Compound  Space group  System  Functional  Remark  Result  observed
Bi2Te2O7  C2/m, monoclinic  uniaxial strain ∥ [100]: -2%  r2SCAN  -  V/N 16.9 Å^3/atom  -
NaPVO4  I-4  -  OFR2  doubtful: it includes the strain energy of another functional's geometry  E_f -1.98 eV/atom  -
15R-SiC  R3m  +0.8% uniaxial strain along [11-20]  non-SCC DFTB (tight binding)  -  energy relative to the unstrained structure 0.909 meV atom⁻¹; axial stress under uniaxial loading (tensile positive) 3.412 GPa  -
ordered W0.5Mo0.5Si2  P4/nmm, tetragonal  -  r²SCAN-L  -  mean density of states in a window of roughly ±0.4 eV centred on EF 0.107 states/eV per atom  -
Sr3ZnMg3Si2  P-62m, hexagonal  with the lattice vectors of Sr3ZnAl3Si2  PBEsol  -  phonon resistivity ρph perpendicular to c at T = 300 K 63.54 μΩ·cm; phonon-limited resistivity along the c axis at 300 K 46.45 μΩ·cm; electron-phonon coupling constant λ 0.349; electron mean free path at 300 K 5.409 nm  -
SrAl2S4  I422  -  HISS  without LO-TO splitting  highest phonon wavenumber at q = 0 (without LO–TO splitting) 533 cm⁻¹  -
LaNi  R-3m, rhombohedral  -  PBEsol  -  mean density of states in a window of roughly ±0.2 eV centred on EF 1.189 states/eV per atom; Fermi-surface average of vF 2.512 10⁵ m/s  -
HfZrS2Se2  Cm, monoclinic  uniaxial ε_[010] = +3%, ε⊥ = 0  HSE06+D3  -  lowest q = 0 optical phonon frequency ν_opt (minus sign if imaginary) 61.04 cm⁻¹  -
Mn5Fe  P-62m, hexagonal  +1.12% [11-20]/[1-100] shear strain  r2SCAN  -  lowest q = 0 optical phonon frequency ν_opt (minus sign if imaginary) -125.8 cm⁻¹  -
Cd2SiTe4  I-42m  -  MACE-MPA-0+D3(BJ) (machine-learned potential)  -  lowest q = 0 optical phonon frequency ν_opt (minus sign if imaginary) 44.16 cm⁻¹  -
KPtO6I  P312, trigonal  under biaxial strain of +0.75% in the (11-20) plane  r2SCAN  -  length of lattice vector a 5.207 Å; c 6.064 Å; density 5.364 g/cm³; mean nearest-neighbor separation 2.016 Å; minimum first-shell distance around I 1.912 Å; largest I–ligand distance in the first coordination shell 1.914 Å  -
ZnN  F-43m, cubic  -  r2SCAN  -  V/N 11.6 Å^3/atom  -
Ag2RuBr6  Fm-3m, cubic  -  LDA  not the ground state  magnetic moment per atom 0.14 μB per atom  -
AuIrS2  R-3m, rhombohedral  -  PBEsol  -  calculated band gap 0.94 eV  -
Cd3SeSTe  C2221, orthorhombic  -  r2SCAN  -  V/N 29.6 Å^3/atom  -
In4P3N  Cm, monoclinic  -  SevenNet-0 (machine-learned potential)  -  V/N 23.7 Å^3/atom  -
CsMg4Sb3  P4/mmm  -  PBEsol  doubtful  mean electronic dielectric constant ε∞ 9.040; directionally averaged long-wavelength refractive index 3.007  -
VNi2Ga  P4/mmm  -  HSE06  -  mean density of states in a window of roughly ±0.2 eV centred on EF 0.675 states/eV per atom; Fermi-surface average of vF 4.015 10⁵ m/s  -
BaMgAg2  R-3m, rhombohedral  -  PBEsol  -  E_f -0.24 eV/atom  -
CdZn5S5Se  P3m1, trigonal  -  r2SCAN  -  length of lattice vector a 3.890 Å; c 19.23 Å; density 4.473 g/cm³; mean nearest-neighbor separation 2.356 Å  -
IrRhZnAl  F-43m  -  SevenNet-l3i5 (machine-learned potential)  -  B0 200 GPa  -
Mo3P  Pm-3n, cubic  -  r2SCAN  -  V/N 14.3 Å^3/atom  Mo3P (I-42m): volume 14.46 Å³/atom (173 K, diffraction)
V2SiMoC4  P3m1  -0.5% biaxial strain in the (0001) plane  r2SCAN  -  lowest q = 0 optical phonon frequency ν_opt (minus sign if imaginary) 84.32 cm⁻¹  -
ScAl2N3  I-4m2, tetragonal  -  r2SCAN  -  E_f -1.65 eV/atom  -